According to hybrid DFT (HSE06), MgGa₂GeN₄ (I4̄2m) has a computed band gap of 3.45 eV. According to hybrid DFT (HSE06), GeSi₂O₆ (C2/c) has a computed band gap of 5.75 eV. According to r2SCAN+U+rVV10, plattnerite (PbO₂) has a computed band gap of 0.00 eV. Experiment gives it an optical gap of 1.7 eV (β). According to B3LYP, LuGa₃₁O₄₈ (R3) has a computed band gap of 4.62 eV. According to hybrid DFT (HSE06), LiSiON (Pca21) has a computed band gap of 7.14 eV. According to DD-r2SCANH with spin-orbit coupling, rhombohedral BaTiO₃ has a computed band gap of 4.47 eV. Measurements on BaTiO3 (tetragonal, P4mm) find a band gap of 3.2 eV (approximate). At the DD-r2SCANH with spin-orbit coupling level, Ag₃VO₄ (C2/c) shows a computed band gap of 2.32 eV. According to r2SCAN+rVV10, HgSnS (P2₁/m) has a computed band gap of 0.00 eV. According to hybrid DFT (HSE06), Sc15GaTa16O64 (C2) has a computed band gap of 5.66 eV. According to r2SCANh, trirutile-type Bi₂MgO₆ has a computed band gap of 0.97 eV. When Bi2MgO6 (P42/mnm) is measured, the band gap is 1.66 eV (trirutile, powder, UV-Vis diffuse reflectance). According to DFT (r2SCAN), ScZn₂Ge₂ (P3̄m1) has a computed band gap of 0.00 eV. According to HSEsol, Y2ZrO5 (Pnma) has a computed band gap of 4.65 eV. According to HSE06+D3, LiCuIn₂Te₄ (I4̄) has a computed band gap of 1.79 eV. According to hybrid DFT (HSE06), K₂U₂O₇ (P2₁/c) has a computed band gap of 3.69 eV. According to hybrid DFT (HSE06), Y₂ScN₃ (P3̄m1) has a computed band gap of 0.99 eV. According to hybrid DFT (HSE06), Y₁₆ZnRu₁₅O₄₈ (P1̄) has a computed band gap of 0.29 eV. At the r2SCAN+rVV10 level, Li₂PdF₆ (P4₂/mnm) shows a computed band gap of 2.49 eV. According to hybrid DFT (HSE06), AgHg₂GaSe₄ (I4̄2m) has a computed band gap of 0.59 eV. At the hybrid DFT (HSE06) level, KSnO₂ (P1̄) shows a computed band gap of 3.62 eV. According to hybrid DFT (HSE06), AgMg₂InTe₄ (I4̄2m) has a computed band gap of 2.03 eV. At the hybrid DFT (HSE06) level, Cs₂CO₃ (P2₁/c) shows a computed band gap of 5.29 eV. According to hybrid DFT (HSE06), MnIr₇N₁₆ (P1) has a computed band gap of 0.65 eV. At the DD-r2SCANH with spin-orbit coupling level, cubic SrGeO₃ shows a computed band gap of 3.05 eV. Experimentally, it has a band gap of 2.8 eV (cubic perovskite). According to hybrid DFT (HSE06), HgGa₄Sb₄Te (R3m) has a computed band gap of 0.47 eV. According to hybrid DFT (HSE06), Ce₅Hf₂O₁₂ (C2/m) has a computed band gap of 0.25 eV. At the r2SCANh level, Zn₁₅PbSi₁₆As₁₆P₁₆ (C2) shows a computed band gap of 0.97 eV. At the hybrid DFT (HSE06) level, Mg₂As₂O₇ (C2) shows a computed band gap of 5.52 eV. According to hybrid DFT (HSE06), MgNb₂O₆ (P2₁/c) has a computed band gap of 4.85 eV. Experimentally, MgNb2O6 (Pbcn) has an optical gap of 4.2 eV (single crystal, 15 K, optical absorption edge). According to hybrid DFT (HSE06), In₂SnS (I4̄2d) has a computed band gap of 0.24 eV. At the hybrid DFT (HSE06) level, ErOF (R-3m) (remark: 4f levels left out) shows a computed band gap of 6.86 eV. According to hybrid DFT (HSE06), Cd2ZnTe2Se (Cc) has a computed band gap of 1.61 eV. According to GW (G0W0 from r2SCAN), gamma-TaON (start: r²SCAN) has a computed band gap of 3.50 eV. As measured, it has a band gap of 2.03 eV (powder, optical).